Formula & Space group & Case & Theory & Volume per atom [Å^3/atom] & lab value \\
\hline
beta-Si$_{3}$N$_{4}$ & - & +2% biaxial strain in the (0001) plane & GGA-PBEsol & 10.8 & unstrained Si3N4 (P63/m): volume 10.39 Å³/atom (200 K, diffraction) \\
simple cubic Sb & - & - & GGA-PBEsol & 28.9 & volume 31.55 Å³/atom (diffraction) \\
cubic perovskite NbSrO$_{3}$ & Pm$\bar{3}$m & - & optB88-vdW & 13.5 & NbSrO3 (Pnma): volume 13.07 Å³/atom (diffraction) \\
AuAg2Pd3 & Amm2 & - & PET-OMat-S (machine-learned potential) & 16.5 & - \\
ThTc2Si2 & I4/mmm & +1.6% biaxial strain in the (001) plane & SevenNet-l3i5 (machine-learned potential) & 18.1 & - \\
HfMoN2 & P-6 & +3% uniaxial strain along [0001] & WC & 11.7 & - \\
spinel Sn3N4 & Fd-3m & - & PET-MAD-S 1.6 (machine-learned potential) & 13.2 & - \\
W$_{4}$SSe$_{7}$ & P3m1 & +1% biaxial strain in the (0001) plane & PBE+D3(BJ) & 19.8 & - \\
NbTa$_{5}$ & P2/m & - & GGA-PBEsol & 17.6 & - \\
Ga$_{2}$TeSe & P$\bar{3}$m1 & -3.6% uniaxial strain along [0001] & PBE+D3(BJ) & 26.5 & - \\
Ni$_{5}$Pt$_{3}$IrFe$_{3}$ & Pmmm & - & MACE-MPA-0 (machine-learned potential) & 12.9 & - \\
6H-SiC & P6$_{3}$mc & +2% biaxial strain in the (0001) plane & GGA-PBEsol & 10.7 & unstrained SiC (6-layer polytype, P63mc): volume 10.36 Å³/atom (diffraction) \\
face-centered cubic Ag & - & -1% uniaxial strain along [001] & EAM (force field) & 17.1 & unstrained Ag (Fm-3m): volume 17.06 Å³/atom (diffraction) \\
AlScN$_{2}$ & R$\bar{3}$m & - & GGA-PBEsol & 9.7 & - \\
GaSb$_{3}$Se$_{3}$Te$_{3}$ & Cm & - & PBE+D3(BJ) & 27.4 & - \\
rock-salt SnSe & - & +1.6% biaxial strain in the (001) plane & r²SCAN & 28.0 & unstrained SnSe (Fm-3m): volume 27.27 Å³/atom (diffraction) \\
Ge5SnN8 & Pm & +1% biaxial strain in the (100) plane & GGA-PBE & 13.6 & - \\
AlInTi$_{4}$C$_{2}$ & P$\bar{6}$m2 & +1.5% biaxial strain in the (0001) plane & GGA-PBEsol & 14.5 & - \\
ZrHfO$_{4}$ & P$\bar{4}$m2 & - & r²SCAN & 11.1 & - \\
TaMo$_{2}$VC$_{4}$ & R3m & -1.5% biaxial strain in the (10-10) plane & GGA-PBE & 10.1 & - \\
NiMnSb$_{6}$ & C2/m & - & PET-OMat-S (machine-learned potential) & 24.7 & - \\
CoFePt2Ni4 & Pmmm & -1.6% biaxial strain in the (001) plane & EAM (force field) & 11.5 & - \\
NiFe & C2/m & +1.5% biaxial strain in the (001) plane & SevenNet-l3i5 (machine-learned potential) & 11.5 & unstrained NiFe (P4/mmm): volume 11.49 Å³/atom (diffraction) \\
CuMg$_{2}$O$_{3}$ & Immm & +1.6% uniaxial strain along [010] & MACE-MPA-0 (machine-learned potential) & 9.7 & - \\
Ga2S2Te & I4/mmm & - & GGA-PBE & 20.2 & - \\
Ni$_{3}$CoSi$_{8}$ & R$\bar{3}$m & - & PET-OMat-S (machine-learned potential) & 13.1 & - \\
AlTaO4 & C2/m & -2.4% biaxial strain in the (001) plane & GGA-PBEsol & 11.4 & unstrained AlTaO4 (C2/m): volume 11.73 Å³/atom (diffraction) \\
Pb$_{2}$MgS$_{2}$Se & Imm2 & -4.5% biaxial strain in the (001) plane & PET-OMat-S (machine-learned potential) & 23.8 & - \\
cubic perovskite HfPbO$_{3}$ & - & - & PET-OMAD-S (machine-learned potential) & 13.9 & HfPbO3 (Pbam): volume 13.97 Å³/atom (diffraction) \\
MoLiPO$_{5}$ & Pnma & -0.5% biaxial strain in the (100) plane & SevenNet-0 (machine-learned potential) & 11.6 & - \\
Bi$_{2}$CoHf$_{6}$ & P$\bar{6}$2m & +1.5% biaxial strain in the (0001) plane & GGA-PBE & 22.0 & - \\
TaAs & P-6m2 & - & PET-MAD-S 1.6 (machine-learned potential) & 17.3 & - \\